At the LDA level, Al2B3As3Sb2 (space group Imm2, No. 44) (under 16 GPa pressure) shows a volume of 16.2 Å³ per atom. At the PET-MAD-S 1.6 (machine-learned potential) level, Tl2ZrF6 (space group P-3m1, No. 164) (under 2.5 GPa pressure) shows a volume of 16.2 Å³ per atom. Measurements on LuTaO4 (P2/c) find a volume of 11.92 Å³/atom (diffraction). At the SevenNet-0+D3(BJ) (machine-learned potential) level, LuTaO4 (space group I41/a) shows a volume of 11.8 Å³ per atom. According to MACE-MPA-0 (machine-learned potential), OsCu5 (space group Cmmm, No. 65) has a volume of 12.4 Å³ per atom. According to PBEsol, Sr3YSi4 (space group Cm) has a volume of 25.1 Å³ per atom. According to r2SCAN+SOC, RuSi (space group P21/c, No. 14) has a volume of 12.9 Å³ per atom. Experimentally, Zn2GeO4 (R-3) has a volume of 13.41 Å³/atom (diffraction). At the r²SCAN level, Zn2GeO4 (space group I-42d, No. 122) shows a volume of 12.0 Å³ per atom. According to PBEsol, In4BN4Sb (space group R3m, No. 160) (under 3 GPa pressure) has a volume of 15.6 Å³ per atom.